DFT results

A neutral Y self-interstitial (Y_{i}) in YHBrI (R3m) (28-atom cell) was studied in DD-r²SCANH, where its computed widest gap near the Fermi level equals 2.629 eV, its computed gap between filled and empty levels equals 1.287 eV, its net spin moment of the cell equals 3 μB and its largest spin moment on one atom equals 0.762 μB.

Within HSE06, a neutral Y-on-Cu antisite in YCuF6 (R-3) (32-atom cell) is found to have a computed widest gap near the Fermi level of 5.119 eV, a computed gap between filled and empty levels of 4.056 eV, a net spin moment of the cell of 6 μB and a largest spin moment on one atom of 1.341 μB.

Ga incorporated on the Ge sublattice (Ga_{Ge}) in K3H2GeNO3 (P-1) (1 in 4) was studied in HSE06, where its computed widest gap near the Fermi level equals 2.546 eV, its computed gap between filled and empty levels equals 2.141 eV, its net spin moment of the cell equals 1 μB and its largest spin moment on one atom equals 0.476 μB.

Within HSE06, In3B2As4Sb (P1) is found to have a computed widest gap near the Fermi level of 0.555 eV and a computed gap between filled and empty levels of 0.555 eV.

Within HSE06, Pb incorporated on the In sublattice (Pb_{In}) in CuAu-ordered copper indium disulfide (1 in 8) is found to have a computed widest gap near the Fermi level of 1.162 eV and a computed gap between filled and empty levels of 0.000 eV. In the lab, undoped CuInS2 (chalcopyrite, I-42d) shows a band gap of 1.5 eV.

Within LDA, CaZn7O8 (P3m1) is found to have a computed widest gap near the Fermi level of 1.032 eV and a computed gap between filled and empty levels of 1.032 eV.

Within HSE12s, YZn3N3 (P63/mmc) is found to have a computed widest gap near the Fermi level of 2.055 eV and a computed gap between filled and empty levels of 2.055 eV.

A neutral Se vacancy (site 1 of 6) in BaB2SiSe6 (P1) (30-atom cell) was studied in N12-SX, where its computed widest gap near the Fermi level equals 2.187 eV and its computed gap between filled and empty levels equals 2.187 eV.

Within r²SCAN+D4, beta-cadmium(II) oxalate is found to have a computed widest gap near the Fermi level of 3.808 eV and a computed gap between filled and empty levels of 3.808 eV.

Au incorporated on the Cu sublattice (Au_{Cu}) in copper zinc tin selenide (I-42m) (1 in 8) was studied in TASK, where its computed widest gap near the Fermi level equals 0.858 eV and its computed gap between filled and empty levels equals 0.156 eV. In the lab, undoped Cu2ZnSnSe4 (tetragonal (kesterite or stannite), I-4) shows a band gap of 0.93 eV (300 K, spectroscopic ellipsometry).

Within AM05, B incorporated on the Si sublattice (B_{Si}) (site 3 of 4) in SiGe (R3) (1 in 24) is found to have a computed widest gap near the Fermi level of 0.301 eV and a computed gap between filled and empty levels of 0.000 eV. When Si0.5Ge0.5 (alloy, amorphous) is measured, the optical gap is 1.43 eV (film, hydrogenated a-Si,Ge:H, about 50 at.% Ge, magnetron sputtered, Tauc plot).

Ga incorporated on the Si sublattice (Ga_{Si}) (site 1 of 3) in Ge2Si3 (Imma) (16.7% Ga) was studied in HSE06, where its computed widest gap near the Fermi level equals 0.349 eV and its computed gap between filled and empty levels equals 0.000 eV.

Within SG4, CdZnSeTe (I2_12_12_1) is found to have a computed widest gap near the Fermi level of 0.781 eV and a computed gap between filled and empty levels of 0.781 eV.

Ga2AlPAs2 (P3m1) was studied in HSE06, where its computed widest gap near the Fermi level equals 1.959 eV and its computed gap between filled and empty levels equals 1.959 eV.

A neutral Sb vacancy (8-fold site) in RbMg4Sb3 (P4/mmm) (32-atom cell) was studied in r2SCAN, where its computed widest gap near the Fermi level equals 0.299 eV and its computed gap between filled and empty levels equals 0.000 eV.

Within HSE06, Fe incorporated on the Ni sublattice (Fe_{Ni}) (site 1 of 2) in Cs4CdNi3F12 (R-3m) (1 in 6) (remark: doubtful) is found to have a computed widest gap near the Fermi level of 3.120 eV, a computed gap between filled and empty levels of 1.728 eV, a net spin moment of the cell of 10 μB and a largest spin moment on one atom of 3.705 μB.

In incorporated on the Al sublattice (In_{Al}) in Ga3AlSb4 (C222_1) (1 in 4) was studied in r2SCAN, where its computed widest gap near the Fermi level equals 0.594 eV and its computed gap between filled and empty levels equals 0.594 eV.

Within HSE06, a neutral Ti vacancy defect (Vac_{Ti}) (site 1 of 3) in Ti3SiO8 (Pm) (24-atom cell) (remark: doubtful) is found to have a computed widest gap near the Fermi level of 1.835 eV.

Within LDA, 4H-gallium(II) selenide is found to have a computed widest gap near the Fermi level of 0.752 eV and a computed gap between filled and empty levels of 0.752 eV. Measurements on GaSe (P63mc) find a band gap of 2.3 eV (film, 3 layers, 77 K, scanning tunnelling spectroscopy).

A neutral N vacancy defect (Vac_{N}) (site 3 of 5) in In4GaN5 (R3m) (30-atom cell) was studied in HSE06 (remark: doubtful: the k-mesh, or the interpolation on it, may be too coarse), where its computed widest gap near the Fermi level equals 1.020 eV and its net spin moment of the cell equals 0.500 μB. Measurements on Ga0.2In0.8N (alloy, P63mc) find a band gap of 0.98 eV (film, 10 K, photoluminescence).

In5Ga3TeSe7 (P3m1) was studied in HSE06+D3(BJ), where its computed widest gap near the Fermi level equals 0.723 eV and its computed gap between filled and empty levels equals 0.723 eV.

A neutral N vacancy (site 3 of 8) in GaAl4B3N8 (Cm) (32-atom cell) was studied in HSE06, where its computed widest gap near the Fermi level equals 2.559 eV, its computed gap between filled and empty levels equals 1.262 eV, its net spin moment of the cell equals 1 μB and its largest spin moment on one atom equals 0.054 μB.

Ru incorporated on the Al sublattice (Ru_{Al}) in scandium orthoaluminate perovskite (1 in 8) was studied in PBEsol (remark: doubtful), where its computed widest gap near the Fermi level equals 2.160 eV.

MgPb3S3Se (R3m) was studied in LDA, where its computed widest gap near the Fermi level equals 0.250 eV and its computed gap between filled and empty levels equals 0.250 eV.